Calculated properties

| Crystal | Space group | Case | Theory | Remark | Result | measured |
|---|---|---|---|---|---|---|
| InGaAlSb3 | P3m1 | - | AM05 | - | V/N 31 Å3/atom | - |
| ordered PbS0.5Se0.5 | R-3m | - | PBEsol | - | total-energy difference E − E_C2/m -2.24 meV/atom | - |
| Li2NbSe2 | P-4m2 | - | WC | - | average DOS within approximately ±0.2 eV of the Fermi level 0.764 states/eV per atom | - |
| GaTe (gallium(II) telluride) | - | atomically thin sheet, +3% biaxial strain in its plane | HSE06 | - | E_vac − E_CBM 3.7 eV | - |
| C15 NaPt2 | Fd-3m | - | LDA | doubtful | average DOS within approximately ±0.2 eV of the Fermi level 0.408 states/eV per atom | - |
| WNbMo2 | P2/m | - | PET-OMAD-S (machine-learned potential) | - | shear modulus (VRH average) 86.91 GPa; modulus of elasticity (Hill average) 232.9 GPa; polycrystalline Poisson's ratio ν (Hill average) 0.340; polycrystalline longitudinal elastic wave velocity vl 5.410 km/s; S-wave velocity of the polycrystalline material 2.666 km/s; θD from the mean sound velocity 354.3 K | - |
| Ba2SrTi3O9 | P4mm | -2.4% biaxial strain in the (001) plane, other dimensions held | rigid-ion Morse (force field) | doubtful | strain energy Es 18.02 meV/atom; mean in-plane stress σ∥ (positive = tensile) -10.22 GPa | - |
| Hg3S2Se | Cm | - | r2SCAN | - | density ρ 7.544 g/cc; average nearest-neighbor distance 2.583 Å; lattice parameter a 15.75 Å; b 4.257 Å; lattice parameter c 10.15 Å; conventional unit cell angle β 105.5 degrees | - |
| ordered Ge0.5Sn0.5O | P4/nmm | at 2 GPa | rev-vdW-DF2 | doubtful: the gap is so narrow that the bands may be crossed or inverted | calculated VBM–CBM gap 0.1 eV | - |
| ScBi2FeO6 | R3 | - | PET-OMat-S (machine-learned potential) | not the ground state | lowest Γ-point phonon frequency excluding acoustic modes (imaginary reported as negative) 81.62 cm-1 | - |
| ordered Ta0.5Nb0.5N | P-6m2 | -3.6% biaxial strain in the (0001) plane | LDA | - | average DOS within approximately ±0.2 eV of the Fermi level 0.065 states/eV per atom | - |
| YTaO4 | P-4m2 | on the lattice of InTaO4 | PBEsol | without LO-TO splitting | highest Γ-point phonon frequency 660 cm-1 | unstrained YTaO4 (C2/c): highest zone-centre phonon = 825 cm⁻¹ (powder, Raman at room temperature) |
| RuNiAl2 | P4/mmm | +3% shear strain between [100] and [001] | PBE | without LO-TO splitting | highest Γ-point phonon frequency 374 cm-1 | - |
| ordered Ge2.5Si0.5N4 | R-3m | +2% biaxial strain in the (10-10) plane, other dimensions held | HSE06@PBE | - | calculated direct band gap 3.037 eV | - |
| GaN | Fm-3m | on the lattice of AlN | PET-OMat-S (machine-learned potential) | - | polycrystalline longitudinal elastic wave velocity vl 8.660 km/s; S-wave velocity of the polycrystalline material 4.868 km/s; θD from the mean sound velocity 792.8 K | unstrained GaN (P63mc): longitudinal speed of sound = 7.799 km/s (single crystal, average of measured single-crystal elastic constants), transverse speed of sound = 4.444 km/s (single crystal, average of measured single-crystal elastic constants), Debye temperature = 600 K (298 K) |
| SnSi6C7 | R3m | -2% biaxial strain in the (0001) plane | r2SCAN | - | perpendicular strain ε⊥ along the (0001) normal 0.430 % | - |